Computed values

Calculations on spiroffite (Mn$_{2}$Te$_{3}$O$_{8}$) with r²SCAN+U yield a calculated minimum direct band gap of 2.90 eV and a calculated band gap with SOC of 2.83 eV. With r2SCAN meta-GGA, we obtain for Be$_{2}$Ni$_{3}$Dy (space group P6/mmm) (remark: 4f moments left out) a net magnetization of 0.00 μB per atom. Calculations on Zr$_{2}$Lu$_{2}$O$_{7}$ (space group C2/m) with PBE0 yield a calculated band gap of 6.57 eV. Calculations on Sc6SbSe4 (space group Cmcm) with r2SCAN meta-GGA (remark: the magnetic order is undecided) yield a maximum local magnetic moment of 0.09 μ_B, a magnetization of 0.03 T, a spin polarization ratio at the Fermi energy (absolute value) of 6 % and an E(lowest non-FM order) − E(FM) of 1 meV per magnetic atom. With r2SCAN meta-GGA, we obtain for alpha-B$_{2}$O$_{3}$ (space group P3$_{1}$21) a BTE-calculated LTC along the a axis at 300 K using r2SCAN of 10.91 W m-1 K-1, a r2SCAN lattice thermal conductivity κ$_{L}$ in the b direction at 300 K from the phonon Boltzmann equation of 10.91 W m-1 K-1, a c-axis lattice thermal conductivity at 300 K from the Boltzmann transport equation with r2SCAN of 4.97 W m-1 K-1, a cutoff MFP giving half of the total lattice thermal conductivity at 300 K by the BTE with the r2SCAN meta-GGA of 13.9 nm, an average lattice thermal conductivity κ$_{L}$ at 300 K without isotope scattering (Boltzmann transport equation, r2SCAN) of 9.25 W m-1 K-1 and a r2SCAN BTE 4ph share of heat-carrying phonon scattering at T = 300 K of 13.3 %. In experiments on B2O3 (amorphous), the thermal conductivity is 0.58 W/(m K) (300 K). With r²SCAN's bands fitted to HSE06's (with spin-orbit coupling), we obtain for ZrGeTe$_{4}$ (space group Cmc2$_{1}$) (temperature: 600, bands: hse06, carriers: electrons, doping: 19) a HSE06 band gap of the underlying bands, including spin–orbit coupling of 0.44 eV. With r²SCAN+rVV10, we obtain for In$_{2}$IrSr (space group Cmcm) a ratio of the two largest principal plasma energies (smaller/larger) of 0.97, a flat-surface absorptance averaged over the solar spectrum of 43 %, a T$_{vis}$ (daylight, 10 nm thick film) of 35 %, a Q$_{LSP}$ (−ε′/ε″) at 633 nm of 0.32, an optical reflectance for 633 nm light of 55 % and a reflectance difference between polarizations at 633 nm of 25 points. With r²SCAN+rVV10, we obtain for ZrCuCsS$_{3}$ (space group Cmcm) a ρ of 4.51 g/cm^3, a decomposition energy (negative if stable) of -114 meV per atom and an energy of cohesion of 4.88 eV/atom. With r²SCAN+U, we obtain for Mn3Cr2Si3O12 (space group Ia-3d) a ρ of 4.43 g/cm^3 and a decomposition energy (negative if stable) of 14 meV per atom. Calculations on ZrMg$_{2}$O$_{4}$ (space group C2/m) with r²SCANh yield a calculated band gap of 5.36 eV. With r²SCAN+rVV10, we obtain for Sn$_{2}$CuSb$_{3}$ (space group Cc) a bulk modulus B$_{0}$ of 52 GPa. With r²SCAN+rVV10, we obtain for TiAg$_{2}$TeO$_{6}$ (space group R3) a net magnetization of 0.00 μB per atom. Calculations on the (001) surface of TiBa$_{2}$Si$_{2}$O$_{8}$ (space group P4bm) with r2SCAN meta-GGA (remark: may be polar) yield a surface energy γ of 1.13 J m-2. Calculations on CdAg$_{2}$GeTe$_{4}$ (space group I-4) with Boltzmann equation in the hybrid HSE06 yield a wave-like tunneling fraction of κ$_{L}$ at 300 K from the Boltzmann transport equation with HSE06 of 7.00 %, a κ$_{L}$ anisotropy (max/min) at 300 K from the HSE06 phonon BTE of 1.05, a lattice contribution to the thermal conductivity at 300 K, minimized over direction (Boltzmann equation, HSE06 hybrid functional) of 1.24 W m-1 K-1, an average phonon linewidth-to-frequency ratio at 300 K from the Boltzmann transport equation with HSE06 of 4.60 % and a κ$_{l}$,avg (HSE06, T = 300 K) of 1.3 W m-1 K-1. With r2SCAN meta-GGA, we obtain for ordered GaAs$_{0.25}$P$_{0.75}$ (space group P-43m) a r2SCAN-BTE phonon thermal conductivity at 300 K, maximised over all directions of 50.47 W m-1 K-1 and a r2SCAN isotope effect P = (κ$_{pure}$ − κ$_{nat}$)/κ$_{nat}$ on the lattice thermal conductivity at 300 K of 4.1 %. With r2SCAN meta-GGA, we obtain for Ba3Ir2O9 (space group R-3c) a V/N of 14.6 Å^3/atom. With r2SCAN meta-GGA, we obtain for Zr$_{9}$LaO$_{20}$ (space group P1) a V/N of 11.9 Å^3/atom. Calculations on MoPb$_{2}$O$_{5}$ (space group C2/m) with Boltzmann equation in r²SCAN yield a r2SCAN BTE mode-averaged phonon linewidth normalized by frequency at 300 K of 20.67 %. With r2SCAN meta-GGA, we obtain for MoBa$_{3}$O$_{6}$ (space group R-3) a frequency of the highest optical mode at q = 0 neglecting LO–TO splitting of 732 cm⁻¹, a frequency of the most intense Raman mode in the 120–400 cm⁻¹ range of 196 cm⁻¹, a Raman efficiency of the most intense line between 120 and 400 cm⁻¹ of 147.7 10⁻⁹ per cm and steradian, an integrated intensity of the strongest Raman peak between 120 and 400 cm⁻¹ relative to the whole spectrum of 14 % and a differential Raman cross-section per unit volume summed over all non-LO lines between 120 and 400 cm⁻¹ of 302.3 10⁻⁹ per cm and steradian. With r2SCAN meta-GGA, we obtain for AlMgY$_{3}$ (space group Cmcm) a ρ of 3.92 g/cm^3, a decomposition energy (negative if stable) of 13 meV per atom, an energy of cohesion of 3.77 eV/atom and an electronic DOS g(E$_{F}$) of 0.58 per eV per atom. Calculations on IrMg$_{4}$Ca (space group Pmma) (wavelength: 633, thickness: 10) with PBEsol, from the optical spectrum yield a free-carrier plasma frequency ω$_{p}$ of 3.75 eV. With r²SCAN+rVV10, we obtain for VZn$_{2}$BiO$_{6}$ (space group Pnma) an E$_{f}$ of -1.95 eV/atom. With HSE06 hybrid DFT, we obtain for Ba$_{3}$Mg$_{3}$TeO$_{14}$P$_{2}$ (space group P321) a V/N of 14.5 Å^3/atom. With r²SCAN+rVV10, we obtain for sulvanite Cu3NbTe4 (space group P-43m) an α$_{V}$/3 at 300 K (r2SCAN, full QHA) of 13.0 ppm/°C, a degree of cancellation of the positive thermal expansivity contribution by negative-γ phonon modes at T = 300 K (r2SCAN meta-GGA) of 1 % and an adiabatic temperature rise per unit pressure at 300 K from dispersion-corrected r2SCAN of 7.21 K/GPa. With rev-vdW-DF2, we obtain for SrS$_{3}$ (space group Aea2) a net magnetization of 0.00 μB per atom. With r2SCAN meta-GGA, we obtain for famatinite Cu3SbS4 (space group I-42m) an E$_{f}$ of -0.32 eV/atom. Experiment gives it a formation enthalpy of -248 kJ/mol (powder, 298 K, EMF). With r2SCAN meta-GGA, we obtain for ordered Sr$_{0.5}$Ca$_{0.5}$P (space group P-62m) a bulk modulus B$_{0}$ of 51 GPa. With HSE06 hybrid DFT, we obtain for ordered InSe$_{0.25}$S$_{0.75}$ (space group Pmn2$_{1}$) a calculated minimum direct band gap of 1.68 eV. Calculations on Sc$_{2}$NaS$_{3}$ (space group P6$_{3}$/mmc) with r2SCAN meta-GGA yield a reflectance difference between polarizations at 633 nm of 3 points, an average interband ε$_{2}$ from 800 to 2500 nm of 4.7, a spectrally averaged (700–1350 nm) volume-normalised absorption of a small nanosphere in water of 21.0 μm² per μm³ and a spectrally averaged (400–700 nm) volume-normalised absorption of a small nanosphere in water of 7.5 μm² per μm³. With r2SCAN meta-GGA, we obtain for Cr$_{5}$Se$_{6}$S$_{2}$ (space group P-3m1) a modulus of rigidity (G) of 37 GPa and a Young's modulus E of 91 GPa. Calculations on the (100) surface of Be$_{2}$Mo$_{2}$Ta (space group P4/mbm) with r2SCAN meta-GGA yield a surface energy γ of 3.47 J m-2. Calculations on La$_{2}$BaO$_{4}$ (space group Fd-3m) with r2SCAN meta-GGA yield a net magnetization of 0.00 μB per atom.